Computed values

Within GGA-PBEsol, rock-salt ZrSe in Fm-3m is found to have a ρ_calc of 7.112 g/cc, an average nearest-neighbor distance of 2.708 Å, a cell parameter a of 5.417 Å and an average distance from the Zr site to its 6 nearest neighbors of 2.708 Å. CuPtOSe in No. 160 was studied in GGA-PBEsol, where its ρ_calc equals 10.45 g/cc, its average nearest-neighbor distance equals 2.074 Å, its cell parameter a equals 3.050 Å, its cell length c equals 20.93 Å and its average distance from the Cu site to its 6 nearest neighbors equals 2.230 Å. Within GGA-PBE, Cs3PtO2 in P42/mnm is found to have a ρ_calc of 5.725 g/cc, an average nearest-neighbor distance of 2.491 Å, a cell parameter a of 6.754 Å, a cell length c of 7.959 Å and a Cs-site bond distance averaged over the first neighbor shell of 3.077 Å. ScCuS₂ in No. 31 was studied in GGA-PBE, where its ρ_calc equals 3.400 g/cc, its average nearest-neighbor distance equals 2.344 Å, its cell parameter a equals 4.028 Å, its length of lattice vector b equals 7.571 Å, its cell length c equals 5.529 Å and its average distance from the Sc site to its 4 nearest neighbors equals 2.470 Å. Within GGA-PBEsol, AlGe₂TaO₆ in No. 123 is found to have a ρ_calc of 6.516 g/cc, an average nearest-neighbor distance of 2.013 Å, a cell parameter a of 3.863 Å, a cell length c of 7.672 Å and an average distance from the Al site to its 6 nearest neighbors of 1.904 Å. Within rev-vdW-DF2, Sn₃ZnO₄ in No. 99 is found to have a ρ_calc of 5.697 g/cc, an average nearest-neighbor distance of 2.157 Å, a cell parameter a of 3.869 Å, a cell length c of 9.452 Å and an average distance from the Zn site to its 4 nearest neighbors of 2.007 Å. Mn2Al2PbSn in P4mm was studied in LDA, where its ρ_calc equals 8.062 g/cc, its average nearest-neighbor distance equals 2.575 Å, its cell parameter a equals 4.074 Å, its cell length c equals 6.076 Å and its average distance from the Sn site to its 9 nearest neighbors equals 2.803 Å. Within PBE+D3(BJ), B₄N₃Sb in No. 44 is found to have a ρ_calc of 3.204 g/cc, an average nearest-neighbor distance of 1.493 Å, a cell parameter a of 2.650 Å, a length of lattice vector b of 12.90 Å, a cell length c of 6.277 Å and an average distance from the Sb site to its 3 nearest neighbors of 2.310 Å. Within r²SCAN, YBiAl2O6 in P-3m1 is found to have a ρ_calc of 6.063 g/cc, an average nearest-neighbor distance of 1.944 Å, a cell parameter a of 3.472 Å, a cell length c of 11.75 Å and an average distance from the Y site to its 6 nearest neighbors of 2.255 Å. AgInTe₂ in No. 113 was studied in r²SCAN, where its ρ_calc equals 6.826 g/cc, its average nearest-neighbor distance equals 2.882 Å, its cell parameter a equals 7.290 Å, its cell length c equals 4.375 Å and its average distance from the In site to its 6 nearest neighbors equals 3.030 Å. In the lab, AgInTe2 (chalcopyrite, I-42d) shows a density of 6.12 g/cm³ (X-ray). Within r²SCAN, Ta₂CuAgS₆ in No. 65 is found to have a ρ_calc of 6.079 g/cc, an average nearest-neighbor distance of 2.462 Å, a cell parameter a of 9.222 Å, a length of lattice vector b of 9.249 Å, a cell length c of 4.647 Å and an average distance from the Cu site to its 4 nearest neighbors of 2.730 Å. Within GGA-PBEsol, Pb2ZrSnO6 in P4/mmm is found to have a ρ_calc of 8.672 g/cc, an average nearest-neighbor distance of 2.207 Å, a cell parameter a of 4.115 Å, a cell length c of 8.145 Å and an average distance from the Pb site to its 12 nearest neighbors of 2.900 Å. NbScO₄ in No. 4 was studied in GGA-PBEsol, where its ρ_calc equals 5.183 g/cc, its average nearest-neighbor distance equals 2.000 Å, its cell parameter a equals 5.006 Å, its length of lattice vector b equals 5.049 Å, its cell length c equals 5.196 Å and its angle between the a and c axes of the conventional cell equals 99.99 deg. alpha-MnS in Fm-3m (-2.4% biaxial strain in the (001) plane) was studied in GGA-PBE (remark: not the ground state), where its ρ_calc equals 4.518 g/cc, its average nearest-neighbor distance equals 2.490 Å, its shortest Mn–neighbor distance in the first coordination shell equals 2.490 Å, its longest Mn–neighbour distance in the first coordination sphere equals 2.579 Å and its out-of-plane strain ε_⊥ for the (001) orientation equals 1.083 %. As measured, unstrained MnS (α, cubic, Fm-3m) has a density of 4 g/cm³ (298 K). Within GGA-PBE, calcite-type InBO₃ is found to have a ρ_calc of 5.329 g/cc, an average nearest-neighbor distance of 1.547 Å, a cell parameter a of 4.884 Å, a cell length c of 15.72 Å and an average distance from the In site to its 6 nearest neighbors of 2.195 Å. In the lab, it shows a = 4.822, c = 15.438 Å (296 K, diffraction). MgZr₃ in No. 223 was studied in GGA-PBEsol, where its ρ_calc equals 5.644 g/cc, its average nearest-neighbor distance equals 2.881 Å, its cell parameter a equals 5.597 Å and its average distance from the Mg site to its 12 nearest neighbors equals 3.129 Å. GeSb4S4 in P-3m1 was studied in rev-vdW-DF2, where its ρ_calc equals 5.121 g/cc, its average nearest-neighbor distance equals 2.756 Å, its cell parameter a equals 4.001 Å and its S-site bond distance averaged over the first neighbor shell equals 2.789 Å. Within r²SCAN, beta-Th is found to have a ρ_calc of 11.92 g/cc, an average nearest-neighbor distance of 3.476 Å, a cell parameter a of 4.013 Å and a closest interatomic contact involving thorium of 3.476 Å. Experimentally, it has a density of 11.1 g/cm³ (β, bcc, phase stable at 1360-1750 C, X-ray density) and a = 4.11 Å (β, bcc). Within GGA-PBE, tetragonal PbTiO3 in P4mm is found to have a ρ_calc of 7.146 g/cc, an average nearest-neighbor distance of 1.990 Å, a cell parameter a of 3.840 Å, a cell length c of 4.775 Å and an average distance from the Pb site to its 12 nearest neighbors of 2.929 Å. As measured, it has a density of 7.9 g/cm³ (single crystal) and a = 3.902, c = 4.143 Å (tetragonal perovskite). Within GGA-PBEsol, Sr2PbTiO6 in I4/m is found to have a ρ_calc of 6.657 g/cc, an average nearest-neighbor distance of 2.094 Å, a cell parameter a of 5.651 Å, a cell length c of 8.223 Å and a closest interatomic contact involving lead of 2.154 Å. Within rev-vdW-DF2, BP in P-6m2 is found to have a ρ_calc of 2.175 g/cc, an average nearest-neighbor distance of 1.853 Å, a cell parameter a of 3.210 Å, a cell length c of 7.152 Å and an average distance from the P site to its 3 nearest neighbors of 1.853 Å. When BP (sphalerite, F-43m) is measured, the density is 2.9 g/cm³ (low-temperature form). Pb₂SeTe in No. 166 was studied in GGA-PBEsol, where its ρ_calc equals 8.370 g/cc, its average nearest-neighbor distance equals 3.101 Å, its cell parameter a equals 4.433 Å, its cell length c equals 21.71 Å and its average distance from the Pb site to its 6 nearest neighbors equals 3.136 Å. Ba2ZnTeO6 in Fm-3m was studied in GGA-PBE, where its ρ_calc equals 6.705 g/cc, its average nearest-neighbor distance equals 2.169 Å, its cell parameter a equals 8.234 Å and its average distance from the Te site to its 6 nearest neighbors equals 1.958 Å. Mo4CoPtNi2 in P4/mmm was studied in GGA-PBEsol, where its ρ_calc equals 11.82 g/cc, its average nearest-neighbor distance equals 2.608 Å, its cell parameter a equals 3.715 Å, its cell length c equals 7.686 Å and its average distance from the Mo site to its 12 nearest neighbors equals 2.658 Å. LaP₃O₈ in No. 8 was studied in GGA-PBEsol, where its ρ_calc equals 4.094 g/cc, its average nearest-neighbor distance equals 1.662 Å, its cell parameter a equals 15.02 Å, its length of lattice vector b equals 3.779 Å, its cell length c equals 5.144 Å and its angle between the a and c axes of the conventional cell equals 91.44 deg. LaZnKH₆ in No. 156 was studied in GGA-PBEsol, where its ρ_calc equals 4.263 g/cc, its average nearest-neighbor distance equals 1.963 Å, its cell parameter a equals 5.175 Å and its average distance from the La site to its 3 nearest neighbors equals 2.422 Å. NbSiCSn in No. 156 was studied in rVV10, where its ρ_calc equals 6.059 g/cc, its average nearest-neighbor distance equals 2.249 Å, its cell parameter a equals 3.188 Å, its cell length c equals 23.52 Å and its Nb-site bond distance averaged over the first neighbor shell equals 2.959 Å. ZnO in No. 36 was studied in GGA-PBE, where its ρ_calc equals 5.443 g/cc, its average nearest-neighbor distance equals 2.003 Å, its cell parameter a equals 3.288 Å and its average distance from the Zn site to its 4 nearest neighbors equals 2.005 Å. When ZnO (zincite, P63mc) is measured, the density is 5.66 g/cm³ (293 K). Within GGA-PBE, RuMn3N in C2 (remark: not the ground state; doubtful) is found to have a ρ_calc of 8.130 g/cc, an average nearest-neighbor distance of 1.873 Å, a cell parameter a of 7.062 Å, a length of lattice vector b of 7.552 Å, a cell length c of 4.292 Å and an angle between the a and c axes of the conventional cell of 92.58 deg. Within rVV10, Ga₂Sn₂Te₅ in No. 164 is found to have a ρ_calc of 6.061 g/cc, an average nearest-neighbor distance of 2.976 Å, a cell parameter a of 4.296 Å, a cell length c of 17.39 Å and an average distance from the Sn site to its 6 nearest neighbors of 3.141 Å. TiSe in No. 194 was studied in GGA-PBEsol, where its ρ_calc equals 6.381 g/cc, its average nearest-neighbor distance equals 2.572 Å, its cell parameter a equals 3.358 Å, its cell length c equals 6.760 Å and its average distance from the Se site to its 6 nearest neighbors equals 2.572 Å. Experimentally, it has a = 3.572, c = 6.205 Å (NiAs type). TiSnCa₂O₆ in No. 25 was studied in GGA-PBE, where its ρ_calc equals 4.351 g/cc, its average nearest-neighbor distance equals 2.021 Å, its cell parameter a equals 3.942 Å, its length of lattice vector b equals 7.843 Å, its cell length c equals 4.231 Å and its average distance from the Ca site to its 12 nearest neighbors equals 2.854 Å.